{"formula": "MgFeO3", "sg": "R-3", "case": "+4.5% biaxial strain in the (0001) plane, other dimensions held", "xc": "DFT-PBE", "near-Fermi-level density of states (DOS, window half-width ≈ 0.2 eV) [states/eV per atom]": 0.631, "spin polarization near EF [%]": -100, "largest single-site spin moment (m_max) [μ_B]": 1.748, "energy relative to the unstrained structure [meV/atom]": 47.20, "mean biaxial stress (tension positive) [GPa]": 16.07}
{"formula": "hcp Ni", "sg": "P63/mmc", "xc": "revPBE", "near-Fermi-level density of states (DOS, window half-width ≈ 0.2 eV) [states/eV per atom]": 2.117, "average vF [10⁵ m/s]": 2.022, "spin polarization near EF [%]": -83.94, "largest single-site spin moment (m_max) [μ_B]": 0.627, "observed": "Ni (Fm-3m): ordered moment = 0.62 μB (for Ni, neutron scattering)"}
{"formula": "TaMoCo6 intermetallic", "sg": "P4/mmm", "case": "at 2.5 GPa", "xc": "DFT-PBE", "near-Fermi-level density of states (DOS, window half-width ≈ 0.2 eV) [states/eV per atom]": 0.931}
{"formula": "MgAlCH", "sg": "P4/mmm", "xc": "rSCAN", "near-Fermi-level density of states (DOS, window half-width ≈ 0.2 eV) [states/eV per atom]": 0.071}
{"formula": "MoNbSe3Te", "sg": "P3m1", "case": "+2% equibiaxial strain in (0001), other strain components zero", "xc": "rev-vdW-DF2", "near-Fermi-level density of states (DOS, window half-width ≈ 0.2 eV) [states/eV per atom]": 0.568, "energy relative to the unstrained structure [meV/atom]": 9.045, "mean biaxial stress (tension positive) [GPa]": 3.369}
{"formula": "TiNi2Sn", "sg": "Fm-3m", "xc": "DFT-r2SCAN", "near-Fermi-level density of states (DOS, window half-width ≈ 0.2 eV) [states/eV per atom]": 0.607, "average vF [10⁵ m/s]": 3.332}
{"formula": "Ti2HfCN2", "sg": "Imm2", "case": "-1% uniaxial strain along [100]", "xc": "DFT-PBE", "near-Fermi-level density of states (DOS, window half-width ≈ 0.2 eV) [states/eV per atom]": 0.359}
{"formula": "δ-VN", "xc": "DFT-PBE", "near-Fermi-level density of states (DOS, window half-width ≈ 0.2 eV) [states/eV per atom]": 0.882, "average vF [10⁵ m/s]": 4.219}
{"formula": "Pt4Au3 intermetallic", "sg": "R3m", "case": "uniaxial [0001] strain of +1%", "xc": "DFT (LDA)", "near-Fermi-level density of states (DOS, window half-width ≈ 0.2 eV) [states/eV per atom]": 0.915, "uniaxial tensile stress (negative in compression) [GPa]": 1.820}
{"formula": "La2Au4AgAl intermetallic", "sg": "R-3m", "case": "using the La2Au4AgPb cell parameters", "xc": "DFT-PBEsol", "near-Fermi-level density of states (DOS, window half-width ≈ 0.2 eV) [states/eV per atom]": 0.571}
{"formula": "manganese niobium silicide (MnNbSi2)", "sg": "P21", "xc": "DFT-PBE", "near-Fermi-level density of states (DOS, window half-width ≈ 0.2 eV) [states/eV per atom]": 0.646, "spin polarization near EF [%]": 3.49, "largest single-site spin moment (m_max) [μ_B]": 1.260}
{"formula": "Pd", "xc": "DFT (LDA)", "near-Fermi-level density of states (DOS, window half-width ≈ 0.2 eV) [states/eV per atom]": 2.065, "average vF [10⁵ m/s]": 3.056, "GH [GPa]": 58.37, "E_VRH [GPa]": 161.4, "elastic modulus C11 [GPa]": 275.4, "elastic modulus C12 [GPa]": 206.4, "observed": "shear modulus = 44.1 GPa (polycrystal, 293 K), Young's modulus = 117 GPa (99.5% purity), C11 = 227.1 GPa (cubic, single crystal), C12 = 176 GPa (single crystal, 300 K)"}
{"formula": "L12 Fe3Pt", "xc": "DFT (LDA)", "near-Fermi-level density of states (DOS, window half-width ≈ 0.2 eV) [states/eV per atom]": 1.272, "spin polarization near EF [%]": -35.63, "largest single-site spin moment (m_max) [μ_B]": 2.604, "observed": "ordered moment = 2.7 μB (for Fe)"}
{"formula": "gamma-MoC", "sg": "P-6m2", "xc": "DFT-PBEsol", "near-Fermi-level density of states (DOS, window half-width ≈ 0.2 eV) [states/eV per atom]": 0.217, "average vF [10⁵ m/s]": 5.554}
{"formula": "ordered Sn0.25Ge0.75", "sg": "P63mc", "case": "+3% [0001] uniaxial strain, lateral dimensions fixed", "xc": "SCAN", "near-Fermi-level density of states (DOS, window half-width ≈ 0.2 eV) [states/eV per atom]": 0.060}
{"formula": "yttrium magnesium silicide (YMg3Si2)", "sg": "P6/mmm", "case": "using the YAg3Si2 cell parameters", "xc": "DFT-PBEsol", "near-Fermi-level density of states (DOS, window half-width ≈ 0.2 eV) [states/eV per atom]": 0.434}